At the PBEsol level, BaSr2As2 (P-3m1, no. 164) shows a lowest optical phonon at the zone centre (negative if imaginary) of 68.63 cm⁻¹, a mean electronic relative permittivity of 7.737 and a long-wavelength refractive index (mean over directions) of 2.781.

According to PBEsol, AgYS2 (I4_1/amd, no. 141) has a hole mass (harmonic mean over directions) of 0.424 m_e.

At the PBEsol level, omega-Ti (+0.75% strain applied along the [0001] axis) shows a volume of 16.5 Å³ per atom. Experiment gives unstrained Ti (P63/mmc) a volume of 17.64 Å³/atom (diffraction).

At the RS-DDH level, ordered MgSiP0.5As1.5 (C2, no. 5) shows a calculated band gap of 1.85 eV.

At the LDA level, LaPtIn3 (I4mm) (+1% biaxial strain in the (001) plane) shows a density of states within about 0.2 eV of the Fermi level of 0.506 states/eV per atom.

According to r2SCAN, dhcp Pd (-1.6% strain applied along the [11-20] axis) has a mean transverse strain of 0.656 %.

At the r2SCAN level, Al3SbAs2 (I-4m2, no. 119) shows a hole mass (harmonic mean over directions) of 0.245 m_e.

At the PBEsol level, BaAuF5 (P-1, no. 2) shows a volume of 19.5 Å³ per atom.

According to PET-OMat-S (machine-learned potential), Ga2In2N3As (Cm, no. 8) has an elastic Debye temperature of 342.6 K.

At the r2SCAN level, A15 Mo3Ir (+1% strain applied along the [111] axis) (remark: without LO-TO splitting) shows a highest zone-center phonon frequency of 267 cm⁻¹.

At the N12 level, HgSc2Se2Te2 (C2, no. 5) (+3% (001) biaxial strain, out-of-plane dimension fixed) shows an energy relative to the unstrained cell of 7.148 meV/atom and a mean in-plane stress, positive in tension of 1.190 GPa.

At the mBEEF level, ScInF4 (C2/c, no. 15) (remark: doubtful: it includes the strain energy of another functional's geometry) shows a formation energy of -3.42 eV per atom.

At the PBEsol level, BaAu2SnS4 (I222) (remark: without LO-TO splitting) shows a highest zone-center phonon frequency of 333 cm⁻¹.

According to PET-MAD-S 1.6 (machine-learned potential), AgAuAl2O4 (P-6m2) (at 5 GPa) has a volume of 10.8 Å³ per atom.

According to vdW-DF-C09, Pd2Pt2Al (C2/m, no. 12) (keeping the Ni2Pt2Al lattice) has a density of states within about 0.2 eV of the Fermi level of 0.713 states/eV per atom.

At the r2SCAN level, Sc6Sn2O (Fm-3m, no. 225) shows a bulk modulus of 86 GPa.

According to r²SCAN+D3(BJ), KGaGeS4 (I-4, no. 82) (keeping the KGaSnS4 lattice) has a static dielectric constant of 7.6.

At the LDA level, ZrWMoN2 (Cc) shows a density of states within about 0.2 eV of the Fermi level of 0.446 states/eV per atom.

According to TASK, K2MgI4 (I4/mmm) has a mean electron effective mass of 0.68 electron masses.

According to WC, Mg4Hg2Se2TeS3 (C2, no. 5) has a hole mass (harmonic mean over directions) of 0.359 m_e.

At the PBEsol level, BaIr2BP (I4mm, no. 107) shows a resistivity at 300 K of 29.3 μΩ cm.

According to HSE06+BSE, LiAgNb2O6 (R3, no. 146) has a binding energy of the lowest direct exciton of 0.520 eV, an energy of the lowest bright exciton of 3.409 eV and a refractive index at 589 nm with excitons of 2.364.

According to r²SCAN+D3(BJ), Hf2TiSe3Te3 (P3m1, no. 156) (+4.5% strain applied along the [11-20] axis) has a lattice constant a of 3.808 Å, a lattice constant c of 19.28 Å, a density of 6.855 g/cm³, a mean distance to the nearest neighbour of 2.712 Å, a shortest distance from Se to its first shell of neighbours of 2.644 Å and a longest distance from Se to its first shell of neighbours of 2.707 Å.

According to PET-MAD-S 1.6+D3(BJ) (machine-learned potential), Na2HgSiS2Se2 (Fmm2, no. 42) has a formation energy of -0.87 eV per atom.